DFT results

GaMoO3 (C2/c) by r2SCAN+U => maximum local moment m_max 1.76 μ_B, saturation magnetization 0.00 T
PrSi2 (I4_1/amd) by r²SCAN => modulus of rigidity 33 GPa, E-modulus 88 GPa
CrGe2O6 (P4_2/mnm) by r2SCAN+U (remark: the magnetic order is undecided) => maximum local moment m_max 1.75 μ_B, saturation magnetization 0.00 T, energy of the lowest non-ferromagnetic order relative to the ferromagnetic state -0.4 meV per magnetic atom
SrSbSe2F (P4/nmm) by HSE => calculated VBM–CBM gap 0.16 eV
Ag2CdSnSeS3 (Cm) by r2SCAN+rVV10 => atomic volume 24.9 Å³ per atom
Y6UO12 (R-3) by r²SCAN => modulus of rigidity 63 GPa, E-modulus 165 GPa
Tb3InS (Pnma) by r2SCAN+rVV10 => atomic volume 26.5 Å³ per atom
RuGe4 (I4/mcm) by r²SCAN => E_form 0.06 eV/atom
InSb2Te4 (R-3m), compare: mixture by LDA against the same mixture relaxed again => ΔE_LDA vs. competing-phase mixture 8 meV atom⁻¹
CuCdAlTe3 (C222_1) by HSE => calculated VBM–CBM gap 1.92 eV
Ca3Ge4 (P6_3/m) by r²SCAN => E_form -0.66 eV/atom
Ba2TiO4 (P2_1/c) by r²SCAN => clamped-ion permittivity ε∞ computed with the r2SCAN functional 3.64
Y2FeC2 (C2/m) by r2SCAN+rVV10 => maximum local moment m_max 1.97 μ_B, saturation magnetization 0.00 T, abs((N_↑ − N_↓)/(N_↑ + N_↓)) at EF 0.00 %, energy of the lowest non-ferromagnetic order relative to the ferromagnetic state -139 meV per magnetic atom
NiGe(BO3)2 (R-3) by r²SCAN => modulus of rigidity 112 GPa, E-modulus 282 GPa
BaTl2Sb (P4/mmm), (101) surface by r2SCAN+rVV10 (remark: perhaps lowered by a distortion) => surface energy per unit area 0.51 J m⁻²
Ag2InGaS4 (I-4) by evGW0 from r2SCAN => minimum direct band gap (evGW0) 2.05 eV
HfMo2O8 (C2/m) by optB86b-vdW => atomic volume 14.7 Å³ per atom
BiTe (P-3m1) by r2SCAN+D4 => modulus of rigidity 18 GPa, E-modulus 44 GPa
Ba3Mn2O8 (R-3m) by r2SCAN+U => modulus of rigidity 35 GPa, E-modulus 91 GPa
CsGdBeTe3 (Cmcm) by r²SCAN => E_form -1.23 eV/atom
rocksalt TaC (Fm-3m) by r2SCAN+rVV10 => magnetization M 0.00 μB per atom
VCr2C2 (Cmcm) by r²SCAN => theoretical density 6.18 g/cm³, energy above the lowest-energy combination of other phases 79 meV atom⁻¹, electronic DOS g(EF) 0.60 per eV per atom
Zr5CuSn3 (P6_3/mcm) by r2SCAN+rVV10 => calculated VBM–CBM gap 0.00 eV
NiAs-type CrSb by r²SCAN => E_form -0.15 eV/atom [experiment: formation enthalpy = -6 kJ/mol (give or take 0.028, at 298 K, by direct synthesis calorimetry)]
Y5CuPb3 (P6_3/mcm) by r2SCAN+rVV10 => atomic volume 26.7 Å³ per atom
Chevrel Mo3Se4 by RPBE (remark: on (10−11)) => Cdl (RPBE) 14.2 μF/cm², DFT-RPBE potential of zero charge (pzc) 0.23 V
FeAl2O4 (I41/amd), neutral Al vacancy, Al-rich by r²SCAN => ΔEf 3.03 eV
TiSn2O6 (P-42_1m) by HSE => calculated smallest direct gap 3.72 eV, theoretical density 6.15 g/cm³, energy above the lowest-energy combination of other phases 37 meV atom⁻¹
BiSeS5 (P1) by r2SCAN+rVV10 => position of the hole polaron level relative to the valence band edge 0.63 eV, energy gain upon hole self-trapping 0.221 eV
Chevrel-phase Mo3S4 (10-11) surface by r²SCAN => r2SCAN-calculated energy of nondissociative adsorption of CO2 -0.41 eV
Zr48Be (P-31m), no spin by r²SCAN => theoretical density 6.39 g/cm³, cohesive energy of the solid 5.61 eV/atom, electronic DOS g(EF) 0.839 per eV per atom
BaTm2Te4 (Pnma) by r²SCAN => theoretical density 6.70 g/cm³, energy above the lowest-energy combination of other phases -34 meV atom⁻¹